Simulation summary

Q: What does HSE06 give for a nanosheet of Sb2Se2Te (remark: doubtful)?
A: The electron affinity (EA) is 4.26 eV.

Task: estimate the LDA result for ordered ZnS0.5Se0.5 (space group P3m1, no. 156) (biaxially strained by +2.4% in the (0001) plane).
Answer: calculated Eg 1.24 eV

Q: What does r2SCAN give for Ba2BiTaO6 (space group P21/c)?
A: The mass per unit volume is 8.024 g/cm3, the average nearest-neighbor distance ⟨dNN⟩ is 2.191 Å, the a is 8.779 Å, the length of lattice vector b is 5.988 Å, the c-axis length is 5.988 Å and the conventional-cell β is 90.10 degrees.

Q: What does PBE give for Mg4SSeTe2 (space group Imm2, no. 44)?
A: The total-energy difference E − E(ordered P4/mmm) is -22.00 meV per atom.

Task: estimate the rev-vdW-DF2 result for Si.
Answer: calculated minimum direct band gap 2.603 eV
Experimentally, it has a smallest direct gap of 3.4 eV (diamond, approximate).

Q: What does GW (G₀W₀@PBE) give for ordered SnS0.5Se0.5 (space group P2_1/m, no. 11)?
A: The calculated Eg is 0.86 eV.

Q: What does SevenNet-l3i5 (machine-learned potential) give for K8GaNbO8 (space group C2/m)?
A: The VRH shear modulus G is 8.82 GPa, the polycrystalline Young's modulus (Hill) is 23.45 GPa, the isotropic Poisson ratio (VRH) is 0.330, the isotropic aggregate VP is 3.581 km/s, the shear sound speed (polycrystalline) is 1.805 km/s and the θD^el is 219.9 K.

Task: estimate the PBE result for AlScGaInO6 (space group Cm, no. 8) (biaxially strained by +1.2% in the (001) plane).
Answer: hole eff. mass (directional harmonic avg.) 2.753 m₀

Task: estimate the PBEsol result for vacancy-ordered double perovskite Rb2SnBr6 (space group Fm-3m) (at 4 GPa) (remark: without LO-TO splitting).
Answer: highest Γ-point phonon frequency 234 1/cm

Q: What does LDA give for MgO (uniaxial strain ε = +3% along [111])?
A: The mean atomic volume is 9.2 Å³/atom.
In the lab, unstrained MgO (Fm-3m) shows a volume of 9.35 Å³/atom (300 K, diffraction).

Task: estimate the PBEsol result for K3Cl2I (space group P-6m2, no. 187) (P = 2 GPa).
Answer: hole eff. mass (directional harmonic avg.) 0.861 m₀

Q: What does PBEsol give for ordered In0.5Ga0.5Te (space group I4/mcm, no. 140) (uniaxial strain ε = +1.6% along [001])?
A: The mean atomic volume is 28.7 Å³/atom.

Q: What does HSE03 give for SnCdCu2O4 (space group C2/m, no. 12) (biaxially strained by -1% in the (001) plane)?
A: The calculated Eg is 1.35 eV.

Q: What does PBE give for AgCuAu2Sn2 (space group Immm) (+2% biaxial strain in the (010) plane)?
A: The largest Sn–ligand distance in the first coordination shell is 3.120 Å and the lattice strain perpendicular to the (010) planes is -2.702 %.

Task: estimate the r2SCAN result for Ga5InN6 (space group Cm, no. 8).
Answer: a 11.98 Å, length of lattice vector b 3.242 Å, c-axis length 7.738 Å, mass per unit volume 6.271 g/cm3, average nearest-neighbor distance ⟨dNN⟩ 1.961 Å and conventional-cell β 105.2 degrees

Task: estimate the PBE result for GeSi5 (space group P3m1, no. 156) (biaxially strained by -1% in the (0001) plane).
Answer: lattice strain perpendicular to the (0001) planes 0.316 %

Q: What does PBE+D3(BJ) give for FeSbS4 (space group P-6m2)?
A: The net magnetic moment μ is 0.28 μ_B/atom.

Task: estimate the PBE result for RuFe4B2P (space group I4/mcm).
Answer: a 5.551 Å and c-axis length 10.42 Å

Task: estimate the PBEsol result for Li3AlN2 (space group I41/amd).
Answer: mass per unit volume 2.044 g/cm3, average nearest-neighbor distance ⟨dNN⟩ 1.885 Å, a 7.036 Å and average distance from the Al site to its 2 nearest neighbors 1.776 Å
As measured, Li3AlN2 (cubic, Ia-3) has a density of 2.33 g/cm³ (experimental).

Q: What does PBEsol give for GaMn5CrGe (space group Amm2, no. 38) ([001], [010] shear strain component = +3.6%) (remark: doubtful)?
A: The average nearest-neighbor distance ⟨dNN⟩ is 2.427 Å, the min. Mn–1NN distance is 2.374 Å and the largest Mn–ligand distance in the first coordination shell is 2.700 Å.

Q: What does PBEsol give for tetragonal CsO2 (space group I4/mmm, no. 139) (biaxially strained by -3.6% in the (001) plane)?
A: The electronic DOS in a window of about ±0.2 eV centered on the Fermi energy is 2.088 states/eV per atom, the Fermi-surface average of vF is 1.034 10⁵ m/s, the strain energy per atom is 13.64 meV per atom and the average in-plane normal stress (+ tensile, − compressive) is -2.686 GPa.

Task: estimate the PBE result for wurtzite MgTe (space group P63mc) (+0.8% uniaxial strain along [0001]).
Answer: mean lateral strain ε_lat -0.232 %

Task: estimate the SCAN result for Al2LuScS6 (space group P2_1/c, no. 14).
Answer: electron effective mass 1.32 m₀

Task: estimate the PET-OMat-S (machine-learned potential) result for MoTa (space group Cmmm, no. 65) (biaxially strained by +1.5% in the (100) plane).
Answer: min. optical phonon freq. at Γ (imag. as negative) 154.4 1/cm